First-principles data

WC-type chromium monocarbide(112̄0) slab, film thickness 8.0 Å
functional: PW91
remark: doubtful
electron work function: 4.26 eV

delafossite copper gallium oxide
functional: DFT-PBEsol
mean atomic volume: 10.9 A^3/atom
lab value: volume 11.32 Å³/atom (diffraction)

vanadium disilicide, slab model of the (0001) surface, film thickness ~8 Å
functional: DFT (r2SCAN)
net magnetic moment μ: 0.29 μB per atom

WMoS₃Te (P3m1), In-for-W substitution (In_{W}), 1 out of 4
functional: DFT-PBEsol
remark: doubtful: it includes the strain energy of another functional's geometry
substitutional energy: 4.56 eV

ordered WSe₁.₅Te₀.₅ (C2/m), two-dimensional crystal, 1L
functional: rev-vdW-DF2
remark: doubtful
ionization potential (IP): 5.40 eV

Mo₃WS₄Se₄ (R3m)
functional: r2SCAN+D3(BJ)
a-axis lattice constant: 6.475 angstrom
unit-cell parameter c: 18.90 angstrom
density: 6.650 g/cm³
average nearest-neighbor distance: 2.443 angstrom
mean interlayer distance: 6.299 angstrom

AlBAsSb(112̄0) slab (R3m), film thickness 5.8 Å
functional: DFT-PBE
surface energy per unit area: 0.06 J/m^2

Li2ZnSi3 (P3m1), (11-20) surface, 4.1 Å film
functional: DFT-PBE
electron affinity χ: 3.64 eV

Sn7ZnO8 (Cm), sheet, 1 layer
functional: PBE+D3(BJ)
remark: doubtful
ionization potential (IP): 5.30 eV

Ag₃Al₄(112̄0) slab (R3m), film thickness 5.8 Å
functional: DFT-PBEsol
near-Fermi-level density of states (DOS, window half-width ≈ 0.2 eV): 0.463 states/eV per atom

Sb₆Se₄Te₅ (P1), neutral Sb antisite on the Te site (Sb_{Te}) (site 4 of 5), 30-atom cell, μ_i = μ_i(pure element)
functional: SevenNet-l3i5+D3(BJ) (machine-learned potential)
defect formation enthalpy ΔH_f: 0.44 eV

W2MoSi6 (Fmmm), (010) surface, 7.9 Å film
functional: DFT-PBE
electron work function: 4.48 eV

Bi2Sb2S3Te3, neutral Te vacancy (site 1 of 3) in a sheet, 20-atom cell
functional: optB88-vdW
remark: doubtful
electron affinity χ: 5.57 eV

Ta₂VC₃ (C2/m), Pb-for-Ta substitution (Pb_{Ta}), 1 out of 10
functional: DFT-PBEsol
a-axis lattice constant: 5.391 angstrom
b lattice parameter: 9.271 angstrom
unit-cell parameter c: 3.104 angstrom
average distance from the dopant site to its 6 nearest neighbors: 2.308 angstrom
relative change in mean atomic volume: 2.668 %

ferroelectric LN(112̄0) slab (R3c), film thickness 10.4 Å
functional: DFT (r2SCAN)
surface energy per unit area: 1.20 J/m^2

Sr₂Hf₂Pb₂As (Cc)
functional: AM05
near-Fermi-level density of states (DOS, window half-width ≈ 0.4 eV): 0.636 states/eV per atom